DFT results

Task: estimate the r2SCAN+rVV10 result for Hf₃Cl₁₀ (space group #8).
Answer: volume 25.3 Å³ per atom

Task: estimate the DFT (PBEsol) result for NbNi3 (space group P63/mmc).
Answer: resistivity at 300 K of a square wire 8 nm wide 45.1 μΩ cm

Q: What does DFT (PBEsol) give for GeSb (space group #225)?
A: The computed band gap is 0.00 eV.

Q: What does r2SCAN+rVV10 give for ZrTiRh (space group I4mm)?
A: The width of the hyperbolic range of photon energy is 0.00 eV, the chroma C* is 7, the lightness L* is 84, the redness a* is -4, the yellowness b* is 5 and the least plasma energy over polarisations is 3.15 eV.

Q: What does r2SCAN meta-GGA give for ScTlTe₂ (space group #166)?
A: The electronic permittivity is 11.04.

Task: estimate the r2SCAN meta-GGA result for YRbO₂ (space group #166) (temperature: 300).
Answer: lattice thermal conductivity in its best direction at 300 K by the Boltzmann equation in r2SCAN 9.19 W/(m K), mean lattice thermal conductivity with one isotope of each element at 300 K by the Boltzmann equation in r2SCAN 7.78 W/(m K), share of the heat-carrying phonons' scattering that is by four-phonon collisions at 300 K by the Boltzmann equation in r2SCAN 13 % and free path beyond which half of the heat is carried at 300 K by the Boltzmann equation in r2SCAN 15.0 nm

Q: What does r2SCAN meta-GGA give for Re8RuAl2Si3 (space group P4/mmm)?
A: The energy of formation is -0.32 eV per atom.

Q: What does PET-OMat give for MgThHoLi (space group #216)?
A: The rise of pressure for each kelvin at fixed volume and 300 K by a learned potential is 1.63 MPa/K.

Q: What does r2SCAN meta-GGA give for CaRe2O8 (space group P-3m1)?
A: The density is 4.37 g/cm³, the energy above competing phases is 17 meV/atom and the cohesive energy is 5.79 eV/atom.
In experiments on CaRe2O8 (phase not stated), the density is 4.94 g/cm³.

Q: What does DD-RSH-CAM with spin-orbit coupling give for Rb2SeCl6 (space group Fm-3m)?
A: The computed band gap is 4.20 eV.

Task: estimate the r2SCAN meta-GGA result for ZrNaCsO₃ (space group #107).
Answer: net moment 0.00 μB per atom

Task: estimate the HSE06 hybrid DFT result for RbMgBO3 (space group P213).
Answer: computed least direct gap 6.43 eV

Q: What does r2SCAN meta-GGA give for ScLaO₃ (space group #74)?
A: The energy of formation is -3.82 eV per atom.

Task: estimate the HSE06 hybrid DFT result for CaCN₂ (space group #166).
Answer: volume 14.6 Å³ per atom
Measurements on it find a volume of 14.54 Å³/atom (diffraction).

Task: estimate the r2SCAN meta-GGA result for ZrThF₈ (space group #81).
Answer: volume 12.5 Å³ per atom

Q: What does r2SCAN+rVV10 give for CsIO3 (space group R3m)?
A: The mean electron mass is 0.66 electron masses.

Q: What does a learned potential, harmonic, on a structure that the potential relaxed and DFT didn't give for NiTa₂H₂ (space group #139) (element: H)?
A: The lowest optical phonon at Γ (negative if imaginary) by a learned potential is 101 cm⁻¹, the highest phonon at Γ without the LO shift by a learned potential is 1379 cm⁻¹, the lowest phonon among the waves that double the cell (negative if imaginary) by a learned potential is -48 cm⁻¹, the most imaginary phonon (negative, or 0 if there is none) by a learned potential is -64 cm⁻¹ and the top of the phonon spectrum by a learned potential is 1388 cm⁻¹.

Task: estimate the r2SCAN+rVV10 result for MoRb₂Se₄ (space group #11).
Answer: net moment 0.00 μB per atom

Q: What does r2SCAN meta-GGA give for TaTi₂B₄ (space group #25)?
A: The volume is 9.8 Å³ per atom.

Q: What does r2SCAN+rVV10 give for Hg₂RbAsBr₂ (space group #115) (remark: or more)?
A: The hole mass in the heaviest direction is 50 mₑ.

Task: estimate the r2SCAN+rVV10 result for ThRh3Ga2 (space group P6/mmm).
Answer: density 11.09 g/cm³, energy above competing phases 1 meV/atom, cohesive energy 5.86 eV/atom and states at Fermi level 0.30 per eV per atom

Q: What does r2SCAN meta-GGA give for TcTa (space group #221)?
A: The volume is 15.9 Å³ per atom.
Measurements on it find a volume of 15.96 Å³/atom (diffraction).

Task: estimate the an independent-particle absorption spectrum (r2SCAN, shifted to HSE06's gap) result for AgBa₂PS (space group #194) (gap: HSE06, wavelength: 589, thickness: 500).
Answer: computed height of the onset of absorption above the band gap 0.35 eV, spread of the onset of absorption between polarisations 0.73 eV, absorption coefficient at 589 nm 7.74 per μm and limiting solar efficiency of a film 500 nm thick 22.3 %

Task: estimate the r2SCAN meta-GGA result for IrGdLiH₆ (space group #216).
Answer: volume 9.4 Å³ per atom